C28H10F8Se4 in P21/c, #14 was studied in rVV10 (remark: doubtful), where its hole mass (harmonic mean over directions) equals 1.662 m_e.

C12H14N4O2 in P21/c (at 3 GPa) was studied in rVV10, where its theoretical band gap equals 2.89 eV.

V3O in I-42m was studied in PET-OMAD-S (machine-learned potential), where its bulk modulus equals 162 GPa.

C6H2Br2N2O in P212121 was studied in rVV10, where its volume equals 13.8 Å³/atom. When C6H2Br2N2O (P212121) is measured, the volume is 13.87 Å³/atom (200 K, diffraction).

HfSnTe4 in P-3m1, #164 (pressurized to 4 GPa) was studied in HSE12, where its density of states within about 0.4 eV of the Fermi level equals 0.177 states/eV per atom.

Within LDA, HgCoC4N4Se4 in I-4 (remark: doubtful: the k-points may have missed a band edge, or a crossing of bands) is found to have a theoretical band gap of 0.67 eV.

Within r2SCAN, Re2GaC in P63/mmc (at 10 GPa) is found to have a density of states within about 0.2 eV of the Fermi level of 0.740 states/eV per atom.

V7Cu in I4/mmm was studied in PET-OMAD-S (machine-learned potential) (remark: without LO-TO splitting), where its top optical phonon equals 279 cm-1.

In3GaSe4 in P3m1 (-2.4% uniaxial strain along [11-20]) was studied in PBE0@PBE, where its theoretical smallest direct gap equals 1.865 eV.

rock-salt ZnO (under uniaxial strain of +1.5% in the [001] direction, other dimensions fixed) was studied in r2SCAN, where its energy relative to the unstrained cell equals 1.677 meV/atom and its uniaxial stress, positive in tension equals 3.590 GPa.

Sr5N2Se2 in C2/m, #12 ((001) plane strained biaxially by -1.5%) was studied in PBEsol, where its volume equals 25.3 Å³/atom.

Within r2SCAN, Ir2Si in Fm-3m, #225 is found to have a transverse speed of sound in a polycrystal of 2.145 km/s and an elastic Debye temperature of 293.8 K.